Computed values

formula & symmetry & system & functional & remark & result & experiment \\
\hline
ZrSe & P63/mmc & - & DFT-LDA & - & volume 18.9 Å³ per atom & - \\
cubic double perovskite Ba2LuBiO6 & - & - & DFT (PBEsol) & - & static permittivity 41.8 & - \\
Cd4SeTe3 & R-3m & - & MACE-MPA-0 (machine-learned potential) & - & volume 27.6 Å³ per atom & - \\
Ca3SeC3 & Cmmm & +0.5% uniaxial strain along [010] & HSE06 hybrid DFT & - & volume 21.2 Å³ per atom & - \\
GaAl3N4 & R-3m & -3% (0001) biaxial strain & DFT (PBEsol) & - & volume 8.1 Å³ per atom & - \\
alpha-YSF & P4/nmm & - & r2SCAN meta-GGA & - & volume 16.2 Å³ per atom & YSF (P63/mmc): volume = 19.75 Å³/atom (diffraction) \\
PtAg3 & Pm-3m & - & DFT (PBEsol) & - & resistivity at 300 K 2.8 μΩ cm & - \\
Cu3Au2Sn & C2/m & -3% biaxial strain in the (010) plane, other dimensions held & PET-OMAD-S (machine-learned potential) & - & lowest optical phonon at the zone centre (negative if imaginary) 84.93 cm⁻¹ & - \\
BaCa3S4 & P4/mmm & at a pressure of 2 GPa & DFT (PBEsol) & without LO-TO splitting & top optical phonon 298 cm⁻¹ & - \\
PtPd5 & Cmmm & - & HSE06 hybrid DFT & - & density of states within about 0.2 eV of the Fermi level 1.208 states/eV per atom & - \\
MgY2GeO6 & R-3 & - & GW (G₀W₀@r2SCAN) & - & calculated band gap 7.32 eV & - \\
ScAlNAs & R3m & - & DFT (PBEsol) & - & volume 17.6 Å³ per atom & - \\
Al2BAs3 & I-4m2 & - & mBJ & - & calculated smallest direct gap 1.470 eV & - \\
MgZrRu4 & F-43m & - & r2SCAN meta-GGA & - & density 9.001 g/cm³; mean distance to the nearest neighbour 2.713 Å; lattice constant a 7.266 Å; mean distance from the Ru site to its 6 nearest neighbours 2.569 Å & - \\
LaBiO4 & C2/c & - & M06-SX & - & calculated band gap 3.18 eV & - \\
Pd4Au4Ge & I4/mmm & - & PET-OMat-S (machine-learned potential) & - & elastic constant C44 32.83 GPa; Poisson's ratio (Hill average) 0.401; longitudinal speed of sound in a polycrystal 3.483 km/s; transverse speed of sound in a polycrystal 1.414 km/s; elastic Debye temperature 186.7 K & - \\
Zn4SSeTe2 & P3m1 & - & Stillinger-Weber (force field) & - & elastic constant C44 27.32 GPa; Poisson's ratio (Hill average) 0.324; longitudinal speed of sound in a polycrystal 5.011 km/s; transverse speed of sound in a polycrystal 2.555 km/s; elastic Debye temperature 291.8 K & - \\
Zn8S3Se5 & R3m & - & PET-OMat-S+D3(BJ) (machine-learned potential) & - & energy of formation -0.73 eV per atom & - \\
L12 MnPd3 & Pm-3m & - & DFT-LDA & - & net moment 1.11 μB per atom & - \\
Zn3SSe2 & Immm & - & LDA (VWN) & - & density of states within about 0.2 eV of the Fermi level 0.306 states/eV per atom & - \\
FeCo2Ga & Fm-3m & - & SOGGA & - & volume 11.1 Å³ per atom & volume = 11.80 Å³/atom (diffraction) \\
AuZn2AlTe4 & I-42m & - & r2SCAN meta-GGA & - & lowest optical phonon at the zone centre (negative if imaginary) 33.57 cm⁻¹ & - \\
NbGe & P63/mmc & using the HfGe cell parameters & HISS+SOC & - & calculated band gap 0.00 eV & - \\
CaZnOS & P63mc & - & PBEsol+U & - & lowest optical phonon at the zone centre (negative if imaginary) 72.67 cm⁻¹ & - \\